Benchmark for delafossite AgCoO2 (R-3m)

Lattice constant a. Calculations give 2.848 Å with DFT-PBE. In the lab it is 2.873 Å (3-layer polytype, powder).

Lattice constant c. Calculations give 18.73 Å with DFT-PBE. In the lab it is 18.336 Å (3-layer polytype, powder).